Computed values

Crystal & Space group & Theory & Volume [Å3/atom] & experiment \\
\hline
Be4Si2O7(OH)2 & Cmc2_1, No. 36 & HSEsol & 8.8 & volume = 8.94 Å³/atom (diffraction) \\
cubic TiBr4 & - & DFT-HSE06 & 47.4 & volume = 35.67 Å³/atom (diffraction) \\
zinc-blende BSb & - & BLYP & 19.2 & - \\
BaTi5O11 & P2_1/c, No. 14 & RPBE & 12.6 & volume = 11.77 Å³/atom (diffraction) \\
rock-salt NdN & - & optB88-vdW & 17.1 & volume = 16.90 Å³/atom (diffraction) \\
NaCl-type YbTe & - & optB88-vdW & 30.9 & volume = 32.25 Å³/atom (diffraction) \\
V & Im-3m, No. 229 & BEEF-vdW & 13.5 & volume = 13.85 Å³/atom (300 K, diffraction) \\
chalcopyrite ZnSnAs2 & I-42d & DFT-r2SCAN & 25.3 & volume = 25.04 Å³/atom (diffraction) \\